Task: estimate the r2SCAN+rVV10 result for orthorhombic La<sub>4</sub>IrTe<sub>3</sub> in Cmmm, No. 65.
Answer: atomic volume 32.5 Å^3/atom

Task: estimate the r2SCAN+rVV10 result for orthorhombic Pr<sub>4</sub>SbSe<sub>3</sub> in Cmmm, No. 65.
Answer: atomic volume 28.6 Å^3/atom

Q: What does r2SCAN+rVV10 give for orthorhombic SrCuSn<sub>2</sub> in Cmcm, No. 63?
A: The atomic volume is 25.1 Å^3/atom.
Experiment gives it a volume of 25.24 Å³/atom (diffraction).

Task: estimate the HSE06 hybrid DFT result for monoclinic Li<sub>16</sub>Fe<sub>8</sub>AlB<sub>7</sub>O<sub>32</sub> in C2, No. 5.
Answer: atomic volume 9.6 Å^3/atom

Q: What does r2SCAN meta-GGA give for cubic Mg<sub>6</sub>HfS<sub>8</sub> in Fm-3m, No. 225?
A: The atomic volume is 18.8 Å^3/atom.

Q: What does r2SCAN meta-GGA give for LiBaCa2 in P4mm?
A: The atomic volume is 43.0 Å^3/atom.

Q: What does HSE06 hybrid DFT give for ZnInON in Pca21?
A: The atomic volume is 13.7 Å^3/atom.

Task: estimate the r2SCAN+U result for Mn16SnSi15O48 in P1.
Answer: atomic volume 11.6 Å^3/atom

Q: What does r2SCAN meta-GGA give for ScNi4Ge2 in P42/mnm?
A: The atomic volume is 13.2 Å^3/atom.

Task: estimate the r2SCAN meta-GGA result for tetragonal FeCo<sub>2</sub> in P4/mmm, No. 123.
Answer: atomic volume 11.3 Å^3/atom

Task: estimate the GGA-PBEsol result for V4Mo3Al in P4/mmm.
Answer: atomic volume 14.0 Å^3/atom

Q: What does r2SCAN meta-GGA give for orthorhombic Cu<sub>11</sub>Ga<sub>3</sub> in Amm2, No. 38?
A: The atomic volume is 12.0 Å^3/atom.